Calculated properties

Q: What does revTPSS give for MgCu2-type CePt2?
A: The formation enthalpy is -1.0 eV/atom.

Task: estimate the optB88-vdW result for lanthanum zirconate (Fd-3m, no. 227).
Answer: formation enthalpy -3.8 eV/atom
In experiments on it, the formation enthalpy is -4102 kJ/mol (powder, 298 K, high-temperature oxide melt drop solution calorimetry).

Task: estimate the GGA-PBE result for YNiAl2 (Cmcm, no. 63).
Answer: formation enthalpy -0.7 eV/atom

Task: estimate the GGA-PBEsol result for Pb4Ga4GeS12 (P-421c).
Answer: formation enthalpy -0.6 eV/atom

Task: estimate the HSE result for sulvanite Cu3VS4 (P-43m).
Answer: formation enthalpy -0.7 eV/atom

Task: estimate the PBE+D3 result for Heusler Co2TiSn.
Answer: formation enthalpy -0.4 eV/atom
In experiments on Co2TiSn (Fm-3m), the formation enthalpy is -154 kJ/mol (powder, 298 K, high-temperature direct synthesis calorimetry).

Q: What does PBE+U give for perovskite terbium manganite?
A: The formation enthalpy is -2.9 eV/atom.

Task: estimate the PBE+D3 result for D024 HfPd3 (P63/mmc).
Answer: formation enthalpy -0.9 eV/atom
In experiments on it, the formation enthalpy is -354 kJ/mol, or -0.917 eV per atom.

Task: estimate the r2SCAN+rVV10, corrected for spin-orbit coupling result for RbBiGeS4 (P21/c).
Answer: formation enthalpy -0.7 eV/atom

Q: What does BEEF-vdW, with its ensemble's spread give for monoclinic tungsten dioxide?
A: The formation enthalpy is -1.9 eV/atom.
Measurements on it find a formation enthalpy of -587 kJ/mol.

Q: What does vdW-DF-cx give for Mn5Si3-type Zr5Si3 (P63/mcm, no. 193)?
A: The formation enthalpy is -0.9 eV/atom.
Experimentally, it has a formation enthalpy of -0.7957 eV/atom (hexagonal).

Q: What does vdW-DF3-opt2 give for hexagonal diiron phosphide?
A: The formation enthalpy is -0.5 eV/atom.
In the lab, it shows a formation enthalpy of -39 kcal/mol, or -0.564 eV/atom (298 K).

Q: What does RPBE give for Ca3Cr2Si3O12 (Ia-3d, no. 230)?
A: The formation enthalpy is -2.6 eV/atom.
In experiments on Ca3Cr2Si3O12 (Ia-3d), the formation enthalpy is -6034.6 kJ/mol, or -3.1272 eV/atom (uvarovite, 298 K).

Task: estimate the vdW-DF-cx result for hexagonal perovskite Ba5Ta4O15.
Answer: formation enthalpy -3.2 eV/atom

Task: estimate the GGA-PBEsol result for zirconium trichloride (P63/mcm, no. 193).
Answer: formation enthalpy -1.8 eV/atom
In the lab, ZrCl3 (trigonal, P-3m1) shows a formation enthalpy of -714.2 kJ/mol (298 K).

Q: What does LDA give for PrLuSe3 (Cmcm)?
A: The formation enthalpy is -1.9 eV/atom.